First-principles data

- LiOH in Imm2: HSE06 theoretical band gap 6.99 eV
- cubic double perovskite Ba₂ZnWO₆: HSE06 theoretical band gap 4.51 eV
- Cs₂SrBr₂Cl₂ in I4/mmm: an optimally tuned hybrid with spin-orbit coupling theoretical band gap 7.87 eV
- NaMgSb in P4/nmm: HSE06 theoretical band gap 1.55 eV
- Cs₂AgTaS₄ in C2, start: r²SCAN: GW (G0W0@r2SCAN) theoretical band gap 4.11 eV
- LaPdBi in F-43m: HSE06 theoretical band gap 0.48 eV [expt.: band gap 0.05 eV (polycrystal, thermal activation of resistivity above room temperature)]
- KNO₃ in R3m: HSE06 theoretical band gap 5.12 eV
- LiZn₄N₃ in Imm2: HSE06 theoretical band gap 0.60 eV
- BaReO3N in Pnma: HSE06 theoretical band gap 4.80 eV
- Ba3SiO5 in I4/mcm: GW (G0W0@r2SCAN) theoretical band gap 5.73 eV
- rhombohedral AsI3 in R-3: HSE06 theoretical band gap 2.87 eV [expt.: band gap 2.54 eV (single crystal, linear extrapolation to 0 K)]
- SrSc₂O₄ in Cmcm: r2SCAN theoretical band gap 3.32 eV